Sc6AlSn (P4/mmm), +3% shear strain between [001] and [100]
functional: DFT-r2SCAN
average nearest-neighbor distance: 3.091 Å
minimum first-shell distance around Al: 3.068 Å
longest Al–X distance (X = first-shell neighbor): 3.161 Å

Sc2Te3 (#70), +1.5% biaxial strain parallel to (100)
functional: MACE-MPA-0 (machine-learned potential)
cell volume per atom: 31.4 Å³ per atom
experimental value: unstrained Sc2Te3 (Fddd): volume = 29.41 Å³/atom (298 K, diffraction)